Within DFT (r2SCAN), LaY2Pd (Pnma) is found to have a volume of 30 Å^3/atom.

cubic OsZn2H6 (Fm-3m) was studied in DFT (r2SCAN), where its volume equals 8 Å^3/atom.

Within r2SCAN+rVV10, SrMo2N3 (R3m) is found to have a volume of 11 Å^3/atom.

Within r2SCAN+rVV10, cubic Ca2Y6S7 (Fm-3m) is found to have a volume of 22 Å^3/atom.

tetragonal AcRhGe (P4/nmm) was studied in DFT (r2SCAN), where its volume equals 25 Å^3/atom.

BaB4O7 (P21212) was studied in DFT (r2SCAN), where its volume equals 9 Å^3/atom.

Within r2SCAN+rVV10, tetragonal KPtGe3 (I4mm) is found to have a volume of 21 Å^3/atom.

Within DFT (r2SCAN), monoclinic GeO (P21/c) is found to have a volume of 17 Å^3/atom.

tiemannite (HgSe) was studied in DFT (r2SCAN), where its volume equals 30 Å^3/atom. In the lab, it shows a volume of 28.07 Å³/atom (diffraction).

tetragonal Ca(NH2)2 (I41/amd) was studied in r2SCAN+rVV10, where its volume equals 10 Å^3/atom.

Within DFT (r2SCAN), Ni13Sn3Te2 (I4/mmm) is found to have a volume of 13 Å^3/atom.

triclinic Nd3AlTi3O12 (P1) was studied in DFT (r2SCAN), where its volume equals 12 Å^3/atom.